rhombohedral Mn4O6H3Br2 [R3m, rhombohedral]
functional: GGA-PBE
volume per atom: 13.1 Å³ per atom

rhombohedral HfTaO6B [R3, rhombohedral]
functional: GGA-PBE
volume per atom: 11.6 Å³ per atom

Y4In3Sn [Im-3m]
functional: GGA-PBE
total magnetic moment per atom: 0.00 μ_B/atom

rhombohedral sodium lithium ruthenium oxide NaLiRu2O6 [R-3, rhombohedral]
functional: r²SCAN
largest local moment: 1.30 Bohr magnetons
saturation magnetization: 0.00 T

cubic manganese indium boride Mn3InB [Pm-3m, cubic], double counting: fixed, kelvin: 600
functional: PBEsol+DMFT at 600 K with a fixed double counting, paramagnetic
PM-state E_gap (DMFT): 0.0 eV
maximum single-axis long-lived local moment of the paramagnetic phase from DMFT: 3.0 Bohr magnetons
largest DMFT instantaneous on-site magnetic moment (z component): 3.28 Bohr magnetons

NaBeAsO4 [I-4]
functional: DD-r²SCANH with spin-orbit coupling
calculated energy gap: 8.90 eV

MnFe2CoB4 [Imm2]
functional: r²SCAN
density: 6.94 g/cm^3
cohesive energy E_c: 5.57 eV atom⁻¹
electronic DOS g(E_F): 0.321 per eV per atom

orthorhombic barium gallium selenide BaGa2Se4 [Cccm, orthorhombic]
functional: HSEsol
total magnetic moment per atom: 0.00 μ_B/atom

rhombohedral H3SCl [R3m, rhombohedral]
functional: r²SCAN+D4
calculated energy gap: 5.40 eV

triclinic ZrLi2SiO5 [P-1, triclinic]
functional: r²SCAN
formation enthalpy: -3.02 eV atom⁻¹

orthorhombic Ni3La3SbAs2 [Cmcm, orthorhombic]
functional: GGA-PBE
density: 7.30 g/cm^3
energy above the convex hull of competing phases: 10 meV/atom
cohesive energy E_c: 4.96 eV atom⁻¹
electronic DOS g(E_F): 0.35 per eV per atom

monoclinic lutetium chromium oxide Lu2Cr2O7 [C2/m, monoclinic]
functional: r²SCAN+U
density: 6.28 g/cm^3
energy above the convex hull of competing phases: 79 meV/atom

orthorhombic PdGeS [Pmn21, orthorhombic]
functional: r²SCAN+rVV10
formation enthalpy: -0.48 eV atom⁻¹

tetragonal gadolinium platinum phosphide GdPt3P [P4/nmm, tetragonal]
functional: r²SCAN
formation enthalpy: -1.08 eV atom⁻¹

monoclinic Lu2SbO3Br3 [C2/m, monoclinic]
functional: r²SCAN
electronic part of the relative permittivity at the r²SCAN level: 4.69

6H-Fe2Ba3TeO9
functional: r²SCAN+U
volume per atom: 13.7 Å³ per atom

monoclinic lithium titanium oxide Li4Ti3O8 [C2, monoclinic]
functional: r²SCAN
volume per atom: 9.3 Å³ per atom

triclinic Na4SiO4 [P-1, triclinic]
functional: GGA-PBE
volume per atom: 13.2 Å³ per atom
experiment: volume 12.71 Å³/atom (diffraction)

cubic Be5Al intermetallic [F-43m, cubic]
functional: GGA-PBE
volume per atom: 9.3 Å³ per atom

A15 SnNb3 [Pm-3n, cubic]
functional: r²SCAN
formation enthalpy: -0.23 eV atom⁻¹
experiment: NbSn0.3333 (alloy, Pm-3n): formation enthalpy -21.59 kJ/mol, or -0.1678 eV/atom (298 K, Knudsen effusion mass spectrometry at high temperature)

orthorhombic magnesium zinc telluride MgZn3Te4 [Pmn21, orthorhombic]
functional: r²SCAN+rVV10
total magnetic moment per atom: 0.00 μ_B/atom

trigonal yttrium bismuth uranium oxide YBiUO6 [P3m1, trigonal]
functional: r²SCAN+rVV10
density: 8.77 g/cm^3
energy above the convex hull of competing phases: 75 meV/atom
cohesive energy E_c: 6.29 eV atom⁻¹

tetragonal cesium tungsten chloride CsW2Cl7 [I4/mmm, tetragonal]
functional: r²SCAN+U+rVV10
total magnetic moment per atom: 0.00 μ_B/atom

tetragonal Tl5Cs2SbF10 [P4mm, tetragonal]
functional: r²SCAN+rVV10
volume per atom: 21.9 Å³ per atom

monoclinic cobalt chromium fluoride CoCrF5 [C2/c, monoclinic]
functional: r²SCAN+U
largest local moment: 2.60 Bohr magnetons
saturation magnetization: 0.00 T
energy by which FM order is favored over the best competing order: -9 meV per magnetic atom

RbI [I4/mcm]
functional: rev-vdW-DF2
calculated energy gap: 3.32 eV
experiment: RbI (rocksalt, Fm-3m): band gap 6.1 eV

monoclinic sodium cobalt vanadium oxide NaCo2VO6 [Cm, monoclinic]
functional: r²SCAN+U
density: 4.09 g/cm^3
energy above the convex hull of competing phases: 129 meV/atom

hexagonal SiO2 [P63/mmc, hexagonal]
functional: GGA-PBE
volume per atom: 21.5 Å³ per atom
experiment: SiO2 (P3221): volume 12.57 Å³/atom (diffraction)

tetragonal Mn6Ru2Ag intermetallic [I4/mmm, tetragonal]
functional: r²SCAN
largest local moment: 3.85 Bohr magnetons
saturation magnetization: 0.00 T
absolute spin polarisation at the Fermi level: 0.0 %
energy by which FM order is favored over the best competing order: -315 meV per magnetic atom

Cs2KMnF6 [I4/mmm]
functional: r²SCAN+U
volume per atom: 18.5 Å³ per atom

monoclinic zirconium osmium silicide Zr2Os2Si [C2/c, monoclinic]
functional: GGA-PBE
volume per atom: 18.2 Å³ per atom

monoclinic iron chromium oxide Fe3Cr7O16 [Pm, monoclinic]
functional: r²SCAN+U
density: 4.89 g/cm^3
energy above the convex hull of competing phases: 52 meV/atom
electronic DOS g(E_F): 0.13 per eV per atom